First-principles data

With r2SCAN+rVV10, we obtain for cubic silver iodide in F-43m a bulk modulus of 32 GPa. When AgI (F-43m) is measured, the bulk modulus is 24.3 GPa (cubic ZnS type, mean cation polyhedral modulus, equals crystal's by symmetry). Calculations on hexagonal TiPdSi in P-62m with r2SCAN yield a bulk modulus of 177 GPa. Calculations on NiIrZn2Ge in P3m1 with r2SCAN yield a bulk modulus of 147 GPa. Calculations on rhombohedral TiNbRu2 in R-3m with PBE yield a bulk modulus of 224 GPa. Calculations on orthorhombic Ta5VIrAu in Pmm2 with r2SCAN yield a bulk modulus of 230 GPa. Calculations on Li4Ca3F10 in Immm with r2SCAN yield a bulk modulus of 62 GPa. With r2SCAN, we obtain for delafossite copper gallium oxide (no spin) a bulk modulus of 175 GPa. In experiments on CuGaO2 (delafossite, R-3m), the bulk modulus is 202 GPa (powder). With PBE, we obtain for rhombohedral perovskite mercury titanate in R3c a bulk modulus of 120 GPa. With r2SCAN, we obtain for monoclinic Ca2Pt2Hg in C2/c a bulk modulus of 72 GPa. With r2SCAN+rVV10, we obtain for cubic WXe2Cl6 in Fm-3m a bulk modulus of 5 GPa. With r2SCAN, we obtain for hexagonal GdWB4 in P6/mmm a bulk modulus of 237 GPa. With r2SCAN, we obtain for orthorhombic NbFeGe in Pnma a bulk modulus of 174 GPa. Calculations on Tl2HgTe4 in I-42d (no spin) with r2SCAN+rVV10 yield a bulk modulus of 22 GPa. With r2SCAN, we obtain for tetragonal MnCo4Ga2Al in I4/mmm a bulk modulus of 183 GPa. Calculations on tetragonal Lu2Pd2Pb in P4/mbm with r2SCAN yield a bulk modulus of 97 GPa. Calculations on orthorhombic V3WB4 in Pmm2 with PBE yield a bulk modulus of 291 GPa.